Computed values

O4 Si1 Zr1 (P2) | MACE-MPA-0 (machine-learned potential) | cell volume per atom: 17.2 A^3/atom; vs expt.: O4 Si1 Zr1 (I41/amd): volume 10.88 Å³/atom (diffraction)
ordered Sn0.2Si0.8 (C2/m) | r²SCAN | cell volume per atom: 22.7 A^3/atom
In3GaPSbAs2 (Pm) | optB88-vdW | cell volume per atom: 29.3 A^3/atom
La1 Na1 O12 Sr2 Ti4 (P-42m) | PBE | cell volume per atom: 12.0 A^3/atom